Computed values

GGA-PBEsol predicts that MgZn₇O₈ (space group Cm) (+0.8% biaxial strain parallel to (100)) has a mean atomic volume of 11.9 Å³/atom.

GGA-PBEsol predicts that Ga₂Te₃ (gallium(III) telluride) (space group I4₁md) has a mean atomic volume of 34.4 Å³/atom.

SevenNet-l3i5 (machine-learned potential) gives CoCu₅ (space group Cmmm) (pressure: 5 GPa) a mean atomic volume of 11.4 Å³/atom.

HSE predicts that USbBi (space group P4/nmm) (+3.6% biaxial strain parallel to (001), zero out-of-plane strain) has a net magnetic moment μ of 0.00 μB/atom.

r²SCAN gives InGaAs₂ (space group R3̄m) (+1.5% biaxial strain parallel to (112̄0), zero out-of-plane strain) a density of states within about 0.2 eV of the Fermi energy of 0.550 states/eV per atom, a ⟨vF⟩ of 7.431 10⁵ m/s, a total energy per atom referenced to zero strain of 4.616 meV per atom and a direction-averaged in-plane stress σip (positive for tension) of 2.342 GPa.

DFT-LDA predicts that Ba₂La₂O₅ (space group P4/mmm) has an electron effective mass of 0.41 mₑ.

MS-B86bl predicts that Co₂AlSi₂ (space group P3̄m1) (shear strain of +2.25% between the [11̄00] and [112̄0] directions) has a density of states within about 0.2 eV of the Fermi energy of 0.290 states/eV per atom.

HSE predicts that M'-yttrium tantalate (space group P2/c) (shear strain of +3.6% between the [100] and [010] directions) has a calculated band gap of 5.77 eV. Experimentally, unstrained YTaO4 (P2/c) has a band gap of 5.1 eV (powder, absorption edge and luminescence excitation).

GGA-PBEsol predicts that Sc₈Ru₂ZnCu (space group I4/mmm) has a density of states within about 0.4 eV of the Fermi energy of 1.074 states/eV per atom.

HSE gives BeMg3S2Se2 (space group R3m) (-2.25% biaxial strain in the (10-10) plane) a mean atomic volume of 22.7 Å³/atom.

r²SCAN gives Cs₄Rb₂SbP (space group P6̄m2) an electron effective mass of 0.19 mₑ.

r²SCAN gives Pb₂MgSe₃ (space group Immm) (+3% biaxial strain parallel to (001)) a hole conductivity effective mass (directional harmonic mean) of 0.230 mₑ, a total energy per atom referenced to zero strain of 14.24 meV per atom and a direction-averaged in-plane stress σip (positive for tension) of 2.777 GPa.